{"formula": "GeI₂", "sg": "P6₃mc", "case": "2D form, 2-layer", "xc": "HSEsol", "m_e* [m_e]": 0.22}
{"formula": "BaCaAl4Se4Te4", "sg": "C222", "xc": "B1WC", "remark": "doubtful: it includes the strain energy of another functional's geometry", "E_mix (ref. BaAl₂Se₂Te₂ and CaAl₂Se₂Te₂, both Cccm) [meV atom⁻¹]": 0.540}
{"formula": "Al₅NiRu₅Nb", "sg": "I4̄m2", "case": "neutral point defect V_Ru (next to 6 Al, 2 Nb and 6 Ru), 24-atom simulation cell", "xc": "PBEsol", "average DOS within approximately ±0.4 eV of the Fermi level [states/eV per atom]": 0.392}
{"formula": "α-Cs2CdI4", "sg": "P21/m", "case": "neutral I vacancy (5-fold site), 28-atom cell, from the pure elements", "xc": "PBEsol", "defect formation energy [eV]": 2.8}
{"formula": "As₂SSe₂", "sg": "C2/m", "case": "point defect Sb_As (6-fold site), site fraction 1/12", "xc": "r2SCAN+D3(BJ)", "calculated max. energy gap near E_F [eV]": 0.714, "calculated HOMO-LUMO energy gap ΔE_HL [eV]": 0.714, "measured": "undoped As2SSe2 (amorphous): optical gap 1.62 eV (298 K, photon energy where absorption coefficient is about 8 cm-1, optical transmission)"}
{"formula": "ordered CdS₀.₂Te₀.₈", "sg": "Cm", "case": "(010)-oriented surface, 6.8 Å thick film", "xc": "HSE06", "electron affinity [eV]": 3.6}
{"formula": "GaIn₅P₃As₃", "sg": "Pm", "case": "neutral point defect V_In (site 4 of 5), 24-atom simulation cell", "xc": "HSE06", "calculated max. energy gap near E_F [eV]": 0.720, "calculated HOMO-LUMO energy gap ΔE_HL [eV]": 0.000}
{"formula": "GaRu₂Ni₂Y₄", "sg": "Cm", "xc": "PBEsol", "average DOS within approximately ±0.4 eV of the Fermi level [states/eV per atom]": 0.745, "E_mix (ref. Y₄Ni₄Ga and Y₄Ru₄Ga, both C2/m) [meV atom⁻¹]": -23.41}
{"formula": "Co₂Y₃", "sg": "P3̄m1", "xc": "HSE06", "average DOS within approximately ±0.2 eV of the Fermi level [states/eV per atom]": 0.510}
{"formula": "PtI₃", "sg": "C2/c", "xc": "r2SCAN", "average distance d_avg from I to the 2 nearest atoms [angstrom]": 2.765}
{"formula": "Nb6Mo5Ge", "sg": "C2/m", "case": "neutral Nb vacancy (next to 1 Ge, 7 Mo and 6 Nb), 24-atom cell, from the pure elements", "xc": "r2SCAN+SOC", "remark": "doubtful: it includes the strain energy of another functional's geometry", "defect formation energy [eV]": 4.2}
{"formula": "ordered Ta₁.₅Nb₁.₅S₄", "sg": "Pm", "xc": "PBEsol", "average DOS within approximately ±0.4 eV of the Fermi level [states/eV per atom]": 0.385, "E_mix (ref. Nb₃S₄ and Ta₃S₄, both P63/m) [meV atom⁻¹]": -4.304}
{"formula": "Cd₄Sr₃BaSb₄Br₄", "sg": "Pm", "xc": "PBEsol", "E_mix (ref. SrCdSbBr and BaCdSbBr, both R3̄m) [meV atom⁻¹]": -0.671}
{"formula": "AgCuFe2O4", "sg": "P-6m2", "case": "Cd substituting for Ag, 1 in 4", "xc": "HSE06", "calculated max. energy gap near E_F [eV]": 0.759, "calculated HOMO-LUMO energy gap ΔE_HL [eV]": 0.000, "total spin magnetic moment of the cell [Bohr magnetons]": 39, "largest atomic spin magnetic moment [Bohr magnetons]": 4.206}
{"formula": "Mg5Zn3O8", "sg": "P2/m", "case": "Sb substituting for Mg (site 2 of 3), 1 in 10", "xc": "PET-OMat-S (machine-learned potential)", "substitution energy E_sub [eV]": 7.0}
{"formula": "NiIr₄Y₅", "sg": "P4/mmm", "case": "(110)-oriented surface, 9.4 Å thick film", "xc": "GAM", "average DOS within approximately ±0.2 eV of the Fermi level [states/eV per atom]": 0.651}
{"formula": "PbFCl-type CaHCl", "sg": "P4/nmm", "case": "O substituting for Cl, 1 in 16", "xc": "HSE06", "lattice parameter a [angstrom]": 3.773, "unit-cell edge length c [angstrom]": 7.073, "average distance from the impurity site to the 9 nearest atoms [angstrom]": 2.709, "relative change in volume per atom [%]": -1.145}
{"formula": "TaBiO₄", "sg": "Cm", "case": "(010)-oriented surface, 3.9 Å thick film", "xc": "WC", "remark": "doubtful: it includes the strain energy of another functional's geometry", "surface energy per unit area [J/m2]": 0.6}
{"formula": "FeCd₄OTe₂Se₂", "sg": "C2", "xc": "HSE06", "net magnetic moment μ [μB per atom]": 0.4}
{"formula": "Al₂AuSc₃", "sg": "P4/mmm", "case": "(110)-oriented surface, 9.6 Å thick film", "xc": "HLE17", "average DOS within approximately ±0.2 eV of the Fermi level [states/eV per atom]": 1.066}
{"formula": "TeSe", "sg": "P2₁2₁2₁", "case": "(010)-oriented surface, 16.4 Å thick film", "xc": "MVS", "remark": "doubtful", "vacuum work function [eV]": 5.2}
{"formula": "In₂Se", "sg": "Cmcm", "case": "(001)-oriented surface, 6.0 Å thick film", "xc": "r2SCAN", "⟨d_NN⟩ [angstrom]": 2.826, "film thickness (nucleus to nucleus) [angstrom]": 3.076, "minimum interatomic distance [angstrom]": 2.782}
{"formula": "α-PbO₂", "sg": "Pbcn", "case": "(010)-oriented surface, 11.9 Å thick film", "xc": "LDA", "electron affinity [eV]": 7.2}
{"formula": "HfSi₂", "sg": "C2/c", "case": "point defect Nb_Si (next to 4 Hf and 4 Si), site fraction 1/20", "xc": "r2SCAN+SOC", "average DOS within approximately ±0.4 eV of the Fermi level [states/eV per atom]": 0.322}
{"formula": "AlHgZnBaGe", "sg": "C2", "xc": "SG4", "calculated energy band gap [eV]": 0.0}
{"formula": "Al₅PSb₂As₂", "sg": "P1", "case": "point defect Te_Sb (site 1 of 2), site fraction 1/6", "xc": "r2SCAN", "lattice parameter a [angstrom]": 4.120, "b [angstrom]": 5.839, "unit-cell edge length c [angstrom]": 10.88, "average distance from the impurity site to the 4 nearest atoms [angstrom]": 2.722, "relative change in volume per atom [%]": -0.325}
{"formula": "V₈Ti₂GeSi₅", "sg": "P1", "case": "neutral point defect v_Ti, 32-atom cell, chemical potentials of the pure elements", "xc": "PBEsol", "remark": "doubtful: it relaxed to a cell whose proportions differ from the given one's by over 8%", "defect formation energy [eV]": 1.8}
{"formula": "Sn₃O₄", "sg": "P2₁/c", "case": "2D form, 1L nanosheet", "xc": "rev-vdW-DF2", "calculated energy band gap [eV]": 2.8, "measured": "Sn3O4 (P21/c): band gap 2.61 eV (nanostructure, diffuse reflectance)"}
{"formula": "V₂Te₃", "sg": "C2/m", "case": "2D form, 1L nanosheet", "xc": "HSE12s", "vacuum work function [eV]": 4.7}
{"formula": "CoMnCrSi", "sg": "F4̄3m", "xc": "r2SCAN", "remark": "doubtful", "bulk modulus B_0 [GPa]": 186}
{"formula": "MnFeBr4", "sg": "R-3m", "case": "neutral Fe vacancy, 24-atom cell", "xc": "LDA", "average DOS within approximately ±0.4 eV of the Fermi level [states/eV per atom]": 0.598, "spin polarisation of the electronic states near the Fermi level [%]": -12.09, "total spin magnetic moment of the cell [Bohr magnetons]": 33.81, "largest atomic spin magnetic moment [Bohr magnetons]": 4.742}
{"formula": "InPt₃La₂Ge₄", "sg": "P4̄m2", "case": "neutral point defect La_Pt (4-fold site), 30-atom simulation cell", "xc": "AM05", "average DOS within approximately ±0.4 eV of the Fermi level [states/eV per atom]": 0.411}